At the DSH level, CuLi4NBrCl in Imm2 (+1% biaxial strain parallel to (010), zero out-of-plane strain) shows a calculated minimum direct energy gap of 3.974 eV.

At the DD-RSH-CAM level, SrRa3Se4 in Cmmm (in the unit cell of Ra3SrS4) shows a calculated minimum direct energy gap of 3.379 eV.

According to MVS, wurtzite zinc monoxide in P63mc has a calculated minimum direct energy gap of 1.470 eV. In the lab, it shows a band gap of 3.35 eV (300 K).

According to SG4, SrLiP in P-6m2 (under biaxial strain of +1.2% in the (11-20) plane) has a calculated minimum direct energy gap of 0.977 eV.

At the RS-DDH level, LuVO4 (lutetium vanadate) in P2/c shows a calculated minimum direct energy gap of 3.717 eV. Experimentally, LuVO4 (I41/amd) has a band gap of 3.79 eV (normal-incidence reflectance maximum).

According to HSE06+D3(BJ), γ-indium(II) selenide in R3m (under biaxial strain of -2% in the (0001) plane) has a calculated minimum direct energy gap of 1.557 eV, a strain energy of 6.634 meV per atom and an average in-plane normal stress (+ tensile, − compressive) of -1.968 GPa. As measured, unstrained InSe (rhombohedral, R3m) has a smallest direct gap of 1.35 eV.

According to HSE06, MgCd2SeTe2 in Cm has a calculated minimum direct energy gap of 1.917 eV.

At the HSE06 level, Ca4Bi2O in I4/mmm shows a calculated minimum direct energy gap of 1.795 eV.